{"compound": "Y4CSeS2", "space_group": "P2/m", "system": "Br substituting for S (site 2 of 2), 1 in 8", "method": "PET-MAD-S 1.6 (machine-learned potential)", "substitution energy E_sub [eV]": 1.1}
{"compound": "φ-AgIn2", "method": "SCAN+rVV10", "DOS within ~0.4 eV of EF [states/eV per atom]": 0.380}
{"compound": "Ti3Sn2N5 (100) surface", "space_group": "#12", "system": "15.0 Å thick layer", "method": "DFT (r2SCAN)", "remark": "doubtful: it includes the strain energy of another functional's geometry", "E_surf [J m⁻²]": -1.3}
{"compound": "CaPuO4", "space_group": "R-3m", "system": "neutral Ca-on-Pu antisite, 24-atom cell, from the pure elements", "method": "DFT (PBEsol)", "remark": "doubtful", "defect formation energy [eV]": 6.3}
{"compound": "BPSe4 (100) surface", "space_group": "#82", "system": "11.2 Å thick layer", "method": "hybrid DFT (HSE06)", "VBM depth below vacuum [eV]": 5.9}
{"compound": "Co2Zn2Ga", "space_group": "P4/mbm", "system": "(100) surface, 8.8 Å film", "method": "hybrid DFT (HSE06)", "remark": "doubtful", "vacuum work function [eV]": 4.0}
{"compound": "WPt4Cu3", "space_group": "I4/mmm", "system": "(100) surface, 5.8 Å film", "method": "PET-OMat-S (machine-learned potential)", "E_surf [J m⁻²]": 2.0}
{"compound": "Co3Pd5Ni2", "space_group": "#156", "method": "DFT (r2SCAN)", "DOS within ~0.4 eV of EF [states/eV per atom]": 1.068, "electron spin polarization in an energy window around EF [%]": -63.64, "G_VRH [GPa]": 62.42, "VRH Young's modulus [GPa]": 169.1, "C11 [GPa]": 292.0, "C12 [GPa]": 164.0}
{"compound": "MgTiZn2", "space_group": "#123", "method": "GAM", "DOS within ~0.4 eV of EF [states/eV per atom]": 0.573}
{"compound": "RbBr2Cl", "space_group": "#8", "method": "DFT (PBEsol)", "remark": "doubtful", "average volume per atom [Å³/atom]": 40}
{"compound": "Ba2BiTaO6", "space_group": "#148", "system": "Ni substituting for Bi, 1 out of 4", "measured": "Ba2BiTaO6 (R-3): band gap 3.2 eV (film, 40 nm, optical absorption)", "method": "r2SCAN+rVV10", "remark": "doubtful: the moment doesn't fit the electron count, so bands are partly filled on this k-mesh", "calculated widest band gap in the vicinity of the Fermi level [eV]": 1.555, "calculated gap between the highest occupied and lowest unoccupied levels [eV]": 0.000}
{"compound": "Nb7Ru (100) surface", "space_group": "#139", "system": "9.1 Å thick layer", "method": "hybrid DFT (HSE06)", "DOS within ~0.2 eV of EF [states/eV per atom]": 0.743}
{"compound": "Nb2W", "system": "(001) film, about 10 Å thick, with Si for the outermost Nb", "method": "hybrid DFT (HSE06)", "calculated E_gap [eV]": 0.0}
{"compound": "Cr2ZnC", "space_group": "#166", "method": "MACE-MPA-0 (machine-learned potential)", "C44 [GPa]": 60.38, "ν (Hill average)": 0.256, "longitudinal sound velocity vl (polycrystalline) [km/s]": 5.959, "S-wave velocity of the polycrystalline material [km/s]": 3.411, "Debye temperature derived from elastic moduli [K]": 504.0}
{"compound": "Mn4CoNi15", "space_group": "P4/mmm", "method": "PET-OMat-S (machine-learned potential)", "C44 [GPa]": 131.0, "ν (Hill average)": 0.284}
{"compound": "IrRh2Pt (110) surface", "space_group": "#123", "system": "5.7 Å thick layer", "method": "r2SCAN+SOC", "DOS within ~0.2 eV of EF [states/eV per atom]": 1.403}